First-principles data

formula, space group, case, method, remark, result, experimental value
Nb6GaBi, Pm-3, -, PET-MAD-S 1.6 (machine-learned potential), doubtful: the cell is unstable against strain in DFT, polycrystalline longitudinal sound velocity 5.039 km/s; polycrystalline transverse sound velocity 2.756 km/s; Debye characteristic temperature from elastic data 347.4 K, -
α-O, C2/m, -1.5% biaxial strain in the (100) plane, HSE06+D3(BJ), -, magnetization M 1.00 μB per atom, -
Hf5Ru4Co, P4/mmm, -, MACE-MPA-0 (machine-learned potential), -, minimum optical phonon frequency ω_min at the Γ point (imaginary modes negative) 42.30 cm^-1, -
monoclinic Si₅Ge₆C, "Pm, monoclinic", at a pressure of 1.5 GPa, r²SCAN, -, distance from C to its farthest first-shell neighbor 2.217 Å; ΔV/V0 -1.603 %, -
tetragonal FeCo₃Ni₃, "I4mm, tetragonal", -, EAM (force field), -, cell volume per atom 11.1 A^3/atom, -
Mn2Ga5, P4/mbm, +3.6% biaxial strain in the (110) plane, r²SCAN, -, density of states N(E) averaged over approximately EF ± 0.4 eV 0.440 states/eV per atom; spin polarization near EF -6.69 %; maximum local spin moment 3.437 μB, "unstrained Mn2Ga5 (P4/mbm): ordered moment = 1.777 μB (for Mn, neutron diffraction)"
KGa6, Pm-3m, -, PET-OMAD-S (machine-learned potential), -, cell volume per atom 30.5 A^3/atom, -
triclinic Hf₄ZrTiS₂Se₁₀, "P1, triclinic", "biaxial ε∥ = +1%, (001) plane", MACE-MPA-0+D3(BJ) (machine-learned potential), -, strain energy per atom 1.311 meV atom⁻¹; mean in-plane stress (negative in compression) 0.872 GPa, -
rhombohedral Hf₃Sn₂O₁₀, "R3̄m, rhombohedral", -, r²SCAN, -, cell volume per atom 10.8 A^3/atom, -
monoclinic CrPt₂, "Cm, monoclinic", -, r²SCAN, -, density of states N(E) averaged over approximately EF ± 0.2 eV 1.254 states/eV per atom; spin polarization near EF 58.02 %; maximum local spin moment 3.463 μB, -
HgMn6Te7, I-4m2, -, r²SCAN, -, E_f -0.51 eV per atom, -
AlB2-type niobium diboride, -, -, r²SCAN+SOC, -, density of states N(E) averaged over approximately EF ± 0.2 eV 0.326 states/eV per atom, -